Crystal; Symmetry; Case; measured; Method; Remark; Result
Pb2InBr5; I4/mcm, tetragonal; -; -; PBE; -; computed smallest direct gap 2.81 eV
CsPb2SnO6; C2/m; -; -; r2SCAN; -; ΔE_f -1.31 eV per atom
MoO3; P2_1/m, monoclinic; -; "MoO3 (Pnma): density = 4.69 g/cm³ (298 K); MoO3 (rhombic, Pnma): cohesive energy = 5.5367 eV per atom (0 K)"; r2SCAN+rVV10; -; "ρ_calc 4.40 g/cm3; formation energy ΔE_cp relative to the most competing phases 66 meV per atom; crystal binding energy relative to isolated atoms 5.67 eV per atom; density of states at the Fermi level 0.11 per eV per atom"
BaReO3; P63/mmc; -; -; r2SCAN; -; net spin moment 0.00 Bohr magnetons per atom
BiCuSeBr2; Cmcm; no spin; -; HSE06+D3; -; ΔE_f -0.52 eV per atom
Na2ZnTiO4; P2_1, monoclinic; -; -; r2SCAN; -; computed band gap 4.05 eV
TlAuS2; P4/mbm; -; -; HSE06; -; computed band gap 0.78 eV
CaPt2O4; I41/a; -; -; r2SCAN; -; net spin moment 0.00 Bohr magnetons per atom
CaBe(CO3)2; I-42d, tetragonal; -; -; HSE06; -; volume per atom 10.3 A^3/atom
hexagonal BaCoO3; -; double counting: fixed, kelvin: 600; -; PBEsol+DMFT at 600 K with a fixed double counting; -; share of the density of states projected onto magnetic ions at the poorer gap edge in dynamical mean-field theory (0 if there is no gap or a wide band sets it) 0.0 %
BiCrO3; C2, monoclinic; -; BiCrO3 (C2/c): volume = 11.77 Å³/atom (50 K, diffraction); PBE+U; -; volume per atom 15.6 A^3/atom
NbSeBr; Imm2, orthorhombic; -; -; r2SCAN+rVV10; -; ΔE_f -1.10 eV per atom
LaCrO4Cl; C2/m, monoclinic; -; -; HSE06; -; computed band gap 2.87 eV
InHf2NbO8; P1; -; -; HSE06; -; computed band gap 4.73 eV
Pa4VS5; R-3m, rhombohedral; -; -; r2SCAN; -; ΔE_f -1.60 eV per atom
Ba2AgTeO6; I4/mmm, tetragonal; -; -; r2SCAN; -; net spin moment 0.00 Bohr magnetons per atom
Eu2NBr; P-3m1, trigonal; -; -; r2SCAN; the magnetic order is undecided; "largest atomic magnetic moment 6.66 Bohr magnetons; saturation magnetic polarisation J_s 1.83 T; Fermi-level spin polarization magnitude 100 %; energy of the lowest non-ferromagnetic order relative to the ferromagnetic state 3 meV per magnetic atom"
double perovskite La2NiRuO6; -; -; -; r2SCAN; -; E(lowest non-altermagnetic order) − E(lowest altermagnetic order) 0.0 meV per magnetic atom
Ti5Ni11; Amm2; -; -; r2SCAN; -; net spin moment 0.00 Bohr magnetons per atom
MgBeSi2N4; Pmn2_1, orthorhombic; -; -; r2SCAN; -; ΔE_f -1.32 eV per atom
LuSBr; P4/nmm, tetragonal; -; -; r2SCAN; -; clamped-ion permittivity ε_∞ computed with the r2SCAN functional 4.85
Li2HfF6; P-31m; -; -; HSE06; -; computed smallest direct gap 10.02 eV
RuSb2Te; P-1; -; -; r2SCAN+rVV10; -; net spin moment 0.00 Bohr magnetons per atom
Os5ZnB4; P3m1, trigonal; -; -; PBE; -; net spin moment 0.00 Bohr magnetons per atom